First-principles data

formula & symmetry & case & method & result & measured \\
\hline
celestine (SrSO4) & - & - & PBE+D3 & formation energy -2.30 eV per atom & formation enthalpy = -1453.1 kJ/mol (298 K) \\
alpha-MoO3 & Pnma, #62 & r2SCAN+rVV10 optimized structure & DD-RSH-CAM with spin-orbit coupling & computed least direct gap 5.21 eV & MoO3 (orthorhombic alpha-MoO3, Pnma): smallest direct gap = 3.2 eV (nanostructure, diffuse reflectance spectroscopy) \\
Bi2Cs3I6Cl3 & P-3m1, #164 & r2SCAN+rVV10 optimized structure & PBE0 & computed least direct gap 3.32 eV & band gap = 2.07 eV \\
tetragonal Nb5Ge3 & - & - & r2SCAN meta-GGA & formation energy -0.54 eV per atom & - \\